DFT results

Compound & Space group & Case & Functional & Remark & Result & lab value \\
\hline
Ti5TaRu6 & Immm, no. 71 & - & PET-OMat-S (machine-learned potential) & - & volume 14.9 Å3/atom & - \\
TiAu4Zn3 & P4/mmm, no. 123 & neutral V(Au) defect, cell size N_atoms = 32 & HSE06 hybrid DFT & - & N(E) within ~0.4 eV of EF 0.389 states/eV per atom & - \\
ordered MgS0.2Se0.8 (010) surface & Immm, no. 71 & thickness t = 8.1 Å & vdW-DF & doubtful: it includes the strain energy of another functional's geometry & specific surface energy 0.43 J/m² & - \\
SrAuF4 & I4/mcm, no. 140 & Cl(F) defect, 1 out of 16 & SevenNet-l3i5 (machine-learned potential) & - & ΔE_sub 1.76 eV & - \\
Nb4CrSi3 & I4/mcm, no. 140 & - & GGA-PBEsol & - & volume 14.8 Å3/atom & - \\
Nb2AuC & R-3m & Cd substituting for Au, 1 in 7 & HSE06 hybrid DFT & - & N(E) within ~0.4 eV of EF 0.432 states/eV per atom & - \\
HfSeTe (110) surface & F-43m, no. 216 & thickness t = 11.0 Å & r2SCAN meta-GGA & - & E_vac − E_CBM 5.08 eV & - \\
Au8AgZn5 & I-4, no. 82 & Mg(Zn) defect (site 1 of 2), 1 out of 10 & HSE12 & - & N(E) within ~0.4 eV of EF 0.226 states/eV per atom & - \\
TlCuSe & P4/nmm, no. 129 & neutral V(Cu) defect, cell size N_atoms = 24 & r2SCAN+rVV10 & - & average nearest-neighbor outward relaxation at the defect site -0.016 Å; largest atomic shift in the host crystal 0.107 Å & - \\
LaRhAl2 (001) surface & Cmcm, no. 63 & thickness t = 10.9 Å & HSE06 hybrid DFT & doubtful: it includes the strain energy of another functional's geometry & specific surface energy 1.43 J/m² & - \\
SiO2 (silicon(IV) oxide) & R32, no. 155 & (10-10)-oriented surface, thickness t = 4.6 Å & DFT-LDA & - & E_vac − E_CBM 3.85 eV & SiO2 (phase not stated): electron affinity = 0.9 eV \\
FeCo3Ga2 & P4/mmm & (101) surface, 5.4 Å film & r2SCAN meta-GGA & - & N(E) within ~0.2 eV of EF 0.450 states/eV per atom; largest local magnetic moment (spin contribution) 3.064 Bohr magnetons & - \\
In2Al3P2As3 & Cm & neutral Al-on-P antisite (next to 4 Al), 30-atom cell, from the pure elements & HSE06 hybrid DFT & doubtful: it includes the strain energy of another functional's geometry & E_form 4.18 eV & - \\
V2Sn (101) surface & I4/mmm, no. 139 & thickness t = 12.1 Å & GGA-PBEsol & - & N(E) within ~0.2 eV of EF 0.910 states/eV per atom & - \\
BaVAsO6 (11-20) surface & P312, no. 149 & thickness t = 7.5 Å & HLE16 & - & E_vac − E_VBM 8.61 eV & - \\
BaPb2F5I & P4/nmm & - & HSE06 hybrid DFT & - & calculated largest gap near EF 3.870 eV; calculated HOMO-LUMO energy gap ΔEHL 3.870 eV & - \\
Cd4Hg2Se3Te3 & P3m1, no. 156 & - & r2SCAN+D3(BJ) & - & calculated HOMO-LUMO energy gap ΔEHL 0.051 eV & - \\
LaTlSSe & R3m & (11-20) surface, 6.4 Å film & N12-SX & - & E_vac − E_CBM 2.40 eV & - \\
Ru7Rh2Ni & P3m1, no. 156 & Co(Ru) defect (site 5 of 7), 14.3% Co-doped & GGA-PBEsol & - & lattice parameter a 2.671 Å; cell length c 20.86 Å; avg. dopant–NN distance (12 neighbors) 2.600 Å; volume change per atom -1.864 % & - \\
SrSi7P10 & P1, no. 1 & - & r2SCAN meta-GGA & - & lattice parameter a 6.184 Å; b 8.093 Å; cell length c 8.195 Å & a = 6.152, b = 8.042, c = 8.137 Å (single crystal, single-crystal X-ray diffraction, on the paper's own axes) \\
Ti3Ni4As4 & I-42m & neutral Ti vacancy (site 2 of 2), 33-atom cell, from the pure elements & MACE-MPA-0 (machine-learned potential) & - & E_form 1.69 eV & - \\
BaSr2SnN & P2/m & Y substituting for Ba, 1 in 6 & GGA-PBEsol & - & N(E) within ~0.4 eV of EF 0.842 states/eV per atom & - \\
Ti6GaN & R-3, no. 148 & - & r2SCAN meta-GGA & - & volume 15.2 Å3/atom & - \\
Pd7Ag & Fm-3m, no. 225 & neutral Ag(Pd) defect (next to 2 Ag and 10 Pd), 32-atom supercell, Pd-rich conditions & r2SCAN meta-GGA & - & E_form 0.06 eV & - \\
ordered InTe0.25Se0.5S0.25 & Pm, no. 6 & - & HLE17 & - & average electron effective mass 0.17 m0 & - \\
CrPd14Ga & P4/mmm, no. 123 & neutral V(Pd) defect (site 3 of 5), cell size N_atoms = 32 & v2-sregTM & - & N(E) within ~0.4 eV of EF 1.265 states/eV per atom; spin polarization around the Fermi energy 16.56 %; largest local magnetic moment (spin contribution) 3.146 Bohr magnetons & - \\
Nb5Mn4Ru (110) surface & P4/mmm, no. 123 & thickness t = 4.3 Å & HISS & - & calculated bandgap energy 0.00 eV & - \\
RhPt3 (100) surface & I4/mmm, no. 139 & thickness t = 3.9 Å & r2SCAN+SOC & doubtful & N(E) within ~0.2 eV of EF 1.474 states/eV per atom & - \\
V2Ru3Ge2 & R3m & (11-20) surface, 6.2 Å film & HISS & doubtful & E_vac − E_CBM 4.40 eV & - \\
LaS2 & Pnma & Cl substituting for S (site 2 of 3), 1 in 32 & r2SCAN meta-GGA & - & calculated largest gap near EF 0.718 eV; calculated HOMO-LUMO energy gap ΔEHL 0.000 eV & - \\
ordered LaPd2In0.5Al0.5 (10-10) surface & P-3m1, no. 164 & thickness t = 11.7 Å & HSE06 hybrid DFT & doubtful & N(E) within ~0.2 eV of EF 0.472 states/eV per atom & - \\
ScNbCo2 (110) surface & P4/mmm, no. 123 & thickness t = 8.6 Å & PBEsol+DMFT & - & largest lasting magnetic moment of any d shell in the paramagnetic regime 0.356 Bohr magnetons; maximum short-time (τ = 0) d-shell moment 1.781 Bohr magnetons; mass enhancement m*/m 1.407 & - \\